Task: estimate the r²SCAN result for NiNb2 [C2/m, #12].
Answer: average volume per atom 15 Å^3/atom

Task: estimate the SevenNet-0 (machine-learned potential) result for ordered K0.5Na0.5CaFBr2 [Amm2, #38].
Answer: average volume per atom 28 Å^3/atom

Task: estimate the PET-MAD-S 1.6 (machine-learned potential) result for RhHfLiSi [F-43m, #216].
Answer: average volume per atom 14 Å^3/atom

Q: What does r²SCAN-L give for IrGe2 [Pnnm, #58]?
A: The average volume per atom is 18 Å^3/atom.

Q: What does HSE06 give for ordered LaAl0.5Ga0.5O3 [R-3, #148]?
A: The average volume per atom is 11 Å^3/atom.

Task: estimate the PBEsol result for ordered Cu2Sn0.5Ge0.5S3 [Cm, #8] (+1% biaxial strain in the (100) plane).
Answer: average volume per atom 19 Å^3/atom

Q: What does optPBE-vdW give for ordered SrLiSi0.5Ge0.5 [P4mm, #99]?
A: The average volume per atom is 25 Å^3/atom.

Q: What does PBEsol give for BiZr2NaTe2 [R-3m, #166]?
A: The average volume per atom is 27 Å^3/atom.

Task: estimate the PET-MAD-S 1.6 (machine-learned potential) result for Mo3WO12 [Cm] (+2.4% biaxial strain in the (001) plane).
Answer: average volume per atom 14 Å^3/atom

Task: estimate the HSE06 result for Mg2CdZnSe4 [Cm].
Answer: average volume per atom 26 Å^3/atom

Q: What does HSE06 give for Sc3Sb2 [R-3m, #166]?
A: The average volume per atom is 26 Å^3/atom.

Q: What does MACE-MPA-0 (machine-learned potential) give for stannite-type SnHgCu2Te4?
A: The average volume per atom is 31 Å^3/atom.

Task: estimate the r²SCAN result for Ni2In3 [Immm, #71].
Answer: average volume per atom 18 Å^3/atom
Experiment gives Ni2In3 (P-3m1) a volume of 17.65 Å³/atom (diffraction).

Task: estimate the PET-OMAD-S (machine-learned potential) result for PtSrSb2 [Cmmm, #65].
Answer: average volume per atom 27 Å^3/atom

Task: estimate the r²SCAN+D4 result for Ga2In3MgO8 [Imm2, #44].
Answer: average volume per atom 12 Å^3/atom

Q: What does r²SCAN give for Au2Mo3Ti3 [R32, #155]?
A: The average volume per atom is 16 Å^3/atom.

Q: What does TPSS give for ordered GaP0.5As0.25Sb0.25 [P3m1, #156]?
A: The average volume per atom is 23 Å^3/atom.

Task: estimate the GFN1-xTB (tight binding) result for beta-silicon nitride [P63/m, #176] (-0.75% uniaxial strain along [11-20]).
Answer: average volume per atom 11 Å^3/atom
Experiment gives unstrained Si3N4 (P63/m) a volume of 10.40 Å³/atom (295 K, diffraction).

Task: estimate the r²SCAN+rVV10 result for TiZrSi [P-62m, #189].
Answer: average volume per atom 17 Å^3/atom

Q: What does PBEsol give for In2Ni3PdZr2 [P-4m2, #115]?
A: The average volume per atom is 16 Å^3/atom.

Q: What does LDA give for Sb2Al2N3P [P3m1]?
A: The average volume per atom is 15 Å^3/atom.

Q: What does BLYP give for ordered Mg0.75Zn0.25O [Pmmm, #47] (at 16 GPa)?
A: The average volume per atom is 9 Å^3/atom.

Task: estimate the LDA result for In2RhPd [P4/mmm, #123].
Answer: average volume per atom 16 Å^3/atom

Q: What does r²SCAN give for NbTi3C2N2 [P4mm, #99]?
A: The average volume per atom is 10 Å^3/atom.

Q: What does r²SCAN give for Sn4AgPd [P4/mmm, #123]?
A: The average volume per atom is 24 Å^3/atom.

Q: What does r²SCAN+SOC give for SnV2 [I4/mmm, #139] (at 6 GPa)?
A: The average volume per atom is 15 Å^3/atom.

Q: What does MACE-MPA-0 (machine-learned potential) give for W3Ti2C2N3 [P-6m2, #187]?
A: The average volume per atom is 10 Å^3/atom.

Task: estimate the HSE06 result for Sc2GaBP4 [Pm, #6].
Answer: average volume per atom 17 Å^3/atom

Q: What does vdW-DF-cx give for ordered Sc0.25In0.25Al0.5N [P-4m2, #115]?
A: The average volume per atom is 13 Å^3/atom.

Task: estimate the PBEsol result for ordered Mg0.625Cd0.125Zn0.25O [P4/mmm, #123] (at 5 GPa).
Answer: average volume per atom 10 Å^3/atom

Q: What does LDA give for Hg5PbSe2Te4 [Cm, #8] (at 2 GPa)?
A: The average volume per atom is 32 Å^3/atom.

Q: What does MACE-MPA-0 (machine-learned potential) give for inverse Heusler AlFeMn2 [F-43m, #216]?
A: The average volume per atom is 12 Å^3/atom.